First-principles data

| compound | symmetry | system | functional | remark | result | expt. |
|---|---|---|---|---|---|---|
| monoclinic copper germanium sulphide (Cu₂GeS₃) | Cc | lattice fixed to that of Cu₂GeSe₃ | DFT-PBEsol | - | average nearest-neighbour interatomic distance 2.359 angstrom; mean bond length between the S site and its 4 nearest neighbours 2.401 angstrom | - |
| Pt2Si3 | P63/mmc | +2% uniaxial strain along [1-100] | optB88-vdW | - | density of states N(E) averaged over approximately E_F ± 0.2 eV 0.308 states/eV per atom | - |
| tetragonal ZrNi | P4/nmm | external pressure of 7.5 GPa | MS2 | - | density of states N(E) averaged over approximately E_F ± 0.2 eV 0.958 states/eV per atom | - |
| SrLaGaO4 | I4mm | -0.75% biaxial strain in the (110) plane | vdW-DF-cx | - | calculated minimum direct band gap 3.545 eV | - |
| Sc₄S₃Se₃ | - | sheet | WC | - | electron affinity χ 5.01 eV | - |
| InAlPBi | R3m | -3% biaxial strain in the (0001) plane | DFT (LDA) | - | volume 26.4 A^3/atom | - |
| α-PbO2-type magnesium dihydride | - | - | DFT-PBEsol | - | volume 9.8 A^3/atom | MgH2 (P42/mnm): volume = 10.27 Å³/atom (diffraction) |
| monoclinic GaSb₄As₅ | Cm | - | DFT (r2SCAN) | - | mean bond length between the Sb site and its 4 nearest neighbours 2.984 angstrom | - |
| hexagonal boron nitride | - | applied [11̄00]–[112̄0] shear of +5.4% | rev-vdW-DF2 | doubtful | reciprocal of the direction-averaged inverse hole effective mass 1.097 m_e | - |
| tetragonal InH₂F | P4/mmm | -0.75% uniaxial deformation along [001] | DFT (LDA) | - | volume 14.9 A^3/atom | - |
| trigonal In₂GaN₃ | P3m1 | - | DFT (LDA) | doubtful: it includes the strain energy of another functional's geometry | E_form -0.29 eV per atom | - |
| perovskite potassium tantalum oxide | - | -3% equibiaxial strain in (001) | DFT-PBE | - | volume 12.4 A^3/atom | unstrained KTaO3 (Pm-3m): volume = 12.69 Å³/atom (298 K, diffraction) |
| CrPCl | - | sheet, uniaxially strained in-plane by +1%, normal to a shortest lattice vector | CHGNet 0.3.0 (machine-learned potential) | - | strain energy 0.256 meV per atom; in-plane uniaxial stress (+ tensile, − compressive) 0.203 N/m | - |
| WMoTe₄ | - | sheet | DFT-PBEsol | - | density of states N(E) averaged over approximately E_F ± 0.2 eV 0.188 states/eV per atom | - |
| Si2GeSn | P-4m2 | - | MACE-MPA-0 (machine-learned potential) | without LO-TO splitting | highest optical phonon frequency at Γ 320 cm⁻¹ | - |
| rhombohedral Li₂NbBiO₆ | R3̄ | +2.25% biaxial strain in (0001), no Poisson relaxation | DFT-PBE | - | m_e* 0.77 m_e | - |